Simulation summary

bismuth oxyselenide (Bi2O2Se) in I4/mmm (+1% uniaxial strain along [100]) was studied in GAM, where its V/N equals 20.3 Å³ per atom. As measured, unstrained Bi2O2Se (I4/mmm) has a volume of 18.49 Å³/atom (diffraction).
SrCa2S3 in P-3m1 was studied in PET-OMAD-S (machine-learned potential), where its V/N equals 23.7 Å³ per atom.
tantalum digermanide (TaGe2) in P4/nmm was studied in r2SCAN, where its V/N equals 16.9 Å³ per atom. When TaGe2 (P6222) is measured, the volume is 15.79 Å³/atom (diffraction).
Within r2SCAN+D3(BJ), LiAgCl2 (lithium silver chloride) in I-42d is found to have a V/N of 22.6 Å³ per atom.
Within r2SCAN+rVV10, Sn3PtS3Se5 in P3m1 is found to have a V/N of 23.8 Å³ per atom.
NbPt3 in P63/mmc was studied in r2SCAN, where its V/N equals 15.7 Å³ per atom. Experimentally, NbPt3 (P21/m) has a volume of 15.35 Å³/atom (diffraction).
MgHg2Zn2Se5 in Imm2 was studied in r2SCAN, where its V/N equals 26.0 Å³ per atom.
intermetallic MgSn5 in P-6m2 was studied in PBEsol+D3, where its V/N equals 24.8 Å³ per atom.